DFT results

* PtBaP [P-6m2]: r²SCAN theoretical electronic band gap 0.0 eV [measured: PtBaP (P213): band gap = 0 eV (a metal, no gap)]
* La3Sr2H13 [C2]: an optimally tuned hybrid with spin-orbit coupling theoretical electronic band gap 3.0 eV
* ε-bismuth sesquioxide [Pccn]: HSE06 theoretical electronic band gap 3.3 eV [measured: Bi2O3 (α, monoclinic, P21/c): band gap = 2.8 eV]
* HfNF [Pmmn]: r2SCAN+D4 theoretical electronic band gap 2.7 eV